According to PET-MAD-S 1.6 (machine-learned potential), fluorite-type BaBr2 (Fm-3m) has a B$_0$ of 25 GPa. When BaBr2 (Pnma) is measured, the bulk modulus is 38.6 GPa.
According to DFT-PBE, tetragonal Sn$_2$Pb$_3$Ge$_5$ (I$\bar{4}$m2) has an electronic DOS in a window of about ±0.2 eV centered on the Fermi energy of 0.134 states/eV per atom.
According to PBE+D3(BJ), rhombohedral antimony tritelluride (Sb$_2$Te$_3$) (R$\bar{3}$m) (under uniaxial strain of +4.5% in the [11$\bar{2}$0] direction, other dimensions fixed) has a theoretical band gap of 0.00 eV. In experiments on unstrained Sb2Te3 (R-3m), the band gap is 0.3 eV (300 K).
According to DFT (LDA), cubic tin monotelluride has a V/N of 30.5 Å³ per atom. Experimentally, it has a volume of 31.11 Å³/atom (diffraction).
At the PET-OMat-S (machine-learned potential) level, K2RuMoO6 (P4/mmm) shows a wavenumber of the lowest-lying optical phonon at the Brillouin zone centre (negative if imaginary) of 106.3 1/cm.
At the PET-MAD-S 1.6 (machine-learned potential) level, AlBP2 (Cm) shows a formation energy of -0.13 eV per atom.
According to DFT-PBE, FeSi-type cobalt monogermanide (pressure: 20 GPa) has a cell parameter a of 4.483 Å, a volumetric mass density of 9.696 g cm⁻³, an avg. NN distance r$_{NN}$ of 2.338 Å, a d$_{min}$(Ge–first shell) of 2.338 Å, a d$_{max}$ from Ge to its first coordination shell of 2.778 Å and a relative volume change of -9.235 %. In the lab, CoGe (Ni3Sn4 type, C2/m) at ambient pressure shows a density of 8.24 g/cm³ (pycnometric). In the lab, CoGe (cubic B20 (FeSi type), P213) at ambient pressure shows a = 4.637 Å (powder, earlier published value).
At the DFT-PBE level, monoclinic Cu$_2$CdSnO$_4$ (C2/m) (-0.75% (001) biaxial strain) (remark: doubtful: the gap is so narrow that the bands may be crossed or inverted) shows a theoretical band gap of 0.12 eV.
According to DFT-PBE, C40 niobium disilicide has an electronic DOS in a window of about ±0.2 eV centered on the Fermi energy of 0.391 states/eV per atom, a VRH shear modulus G of 141.3 GPa, a VRH-averaged elastic modulus E of 334.1 GPa, an elastic constant C$_{11}$ of 348.0 GPa, an elastic constant C$_{12}$ of 69.39 GPa and an elastic constant C$_{13}$ of 77.91 GPa. Experiment gives NbSi2 (P6422) a shear modulus of 153.2 GPa (single crystal, resonant ultrasound spectroscopy), a Young's modulus of 362.8 GPa (single crystal, resonant ultrasound spectroscopy), a C11 of 380.2 GPa (single crystal, resonant ultrasound spectroscopy), a C12 of 75.9 GPa (single crystal, resonant ultrasound spectroscopy) and a C13 of 88.3 GPa (single crystal, resonant ultrasound spectroscopy).
According to DFT-PBEsol, a two-dimensional (2D) nanosheet of AlNbAs$_2$I$_2$ has an avg. NN distance r$_{NN}$ of 2.595 Å, a geometric thickness (center to center of the outermost atoms) of 3.311 Å, a cell parameter a of 3.749 Å, a cell length b of 6.800 Å and an average I-site bond length (first coordination sphere) of 2.990 Å.
According to SevenNet-0+D3(BJ) (machine-learned potential), Ga4TeSeS2 (P3m1) has an elastic constant C$_{44}$ of 6.80 GPa and a ν$_H$ of 0.266.
At the GW (G0W0@PBE) level, rocksalt barium monoselenide (Fm$\bar{3}$m) (+1.5% (001) biaxial strain) shows a theoretical band gap of 3.05 eV. When unstrained BaSe (NaCl type, Fm-3m) is measured, the band gap is 3.42 eV (single crystal, 2 K, indirect, X conduction band to Gamma valence band).
At the PET-OMAD-S (machine-learned potential) level, trigonal cadmium metaarsenate (CdAs$_2$O$_6$) (P$\bar{3}$1m) (+3% (0001) biaxial strain) shows a strain energy of 23.26 meV atom⁻¹ and an average in-plane stress (σ$_{xx}$ + σ$_{yy}$)/2 (tensile > 0) of 10.68 GPa.
At the DFT-PBEsol level, hexagonal CaMg$_{14}$W (P$\bar{6}$m2) shows an electronic DOS in a window of about ±0.4 eV centered on the Fermi energy of 0.617 states/eV per atom.
At the DFT-PBE level, cubic palladium (Pd) (Fm$\bar{3}$m) shows a V/N of 15.4 Å³ per atom. When it is measured, the volume is 14.75 Å³/atom (diffraction).
At the HSE06@PBE level, trigonal In$_6$GaAlN$_8$ (P3m1) (under uniaxial strain of -4.5% in the [0001] direction, other dimensions fixed) shows a theoretical minimum direct energy gap of 1.562 eV.
According to DFT-PBE, a two-dimensional (2D) nanosheet of PtPdSe$_2$S$_2$ (uniaxial strain ε$_{xx}$ = +1.5%, x ∥ shortest lattice vector) (remark: doubtful) has a VBM depth below vacuum of 5.71 eV.
According to DFT-PBEsol, AuScO2 (P63/mmc) has a m$_h$* (harmonic average over directions) of 0.607 m_0.
At the HSE06@PBE level, monoclinic Ga$_7$AlAs$_8$ (Cm) shows a theoretical minimum direct energy gap of 0.975 eV.
According to DFT-r2SCAN, tetragonal potassium trifluorocobaltate(II) (KCoF$_3$) (P4/mmm) has a net magnetic moment μ of 0.00 Bohr magnetons per atom.
According to DFT-PBE, rhombohedral CuAl$_4$ (R$\bar{3}$m) has a V/N of 15.4 Å³ per atom.
According to DFT-r2SCAN, orthorhombic VOTe (Cmmm) has a net magnetic moment μ of 0.47 Bohr magnetons per atom.
At the DFT-PBE level, cubic Li$_2$NaBi (Fm$\bar{3}$m) (remark: without LO-TO splitting) shows a highest-frequency Γ mode without LO–TO splitting of 271 1/cm.
At the DFT-PBEsol level, monoclinic Ti$_2$SiGe (C2/m) (+2% biaxial strain in (001), no Poisson relaxation) shows an avg. NN distance r$_{NN}$ of 2.654 Å, a d$_{min}$(Ge–first shell) of 2.654 Å and a d$_{max}$ from Ge to its first coordination shell of 2.923 Å.
At the DFT-PBE level, AuBiO2 (P3m1) shows a V/N of 18.8 Å³ per atom.
According to DFT-HSE06, h-BN (P63/mmc) has a theoretical minimum direct energy gap of 4.792 eV. Experimentally, BN (hexagonal (h-BN), P63/mmc) has a smallest direct gap of 6.45 eV (film, doped, 300 K, photocurrent excitation spectroscopy).
According to PET-MAD-S 1.6 (machine-learned potential), cubic TiPdZn$_2$ (Fm$\bar{3}$m) (under uniaxial strain of +0.8% in the [110] direction) has a strain energy of 0.204 meV atom⁻¹ and a uniaxial stress (tension positive) of 0.606 GPa.
At the DFT-PBEsol level, cubic Sr$_2$PbSnO$_6$ (Fm$\bar{3}$m) shows a V/N of 14.2 Å³ per atom.
At the PET-OMat-S (machine-learned potential) level, cubic aluminium arsenide (AlAs) (Fm$\bar{3}$m) (at the lattice parameters of SnAs) shows a B$_0$ of 15 GPa. Measurements on unstrained AlAs (F-43m) find a bulk modulus of 74 GPa (X-ray diffraction in a diamond anvil cell).
At the rVV10 level, monoclinic SnMoS$_2$Se$_2$ (Cm) shows a cell parameter a of 13.24 Å, a cell length b of 3.608 Å, a lattice parameter c of 6.844 Å, a volumetric mass density of 5.097 g cm⁻³, an avg. NN distance r$_{NN}$ of 2.502 Å and an angle between the a and c axes of the conventional cell of 119.5 deg.
According to MACE-MPA-0 (machine-learned potential), ZrTiGe2 (Pmma) (-1% biaxial strain in the (001) plane) (remark: doubtful) has a V/N of 17.6 Å³ per atom.
According to DFT-PBEsol, NbMoRuCo (Pmmm) (+2.4% biaxial strain in the (001) plane) has an electronic DOS in a window of about ±0.2 eV centered on the Fermi energy of 1.177 states/eV per atom, an average electron speed at the Fermi level of 4.095 10⁵ m/s and an average in-plane stress (σ$_{xx}$ + σ$_{yy}$)/2 (tensile > 0) of 3.988 GPa.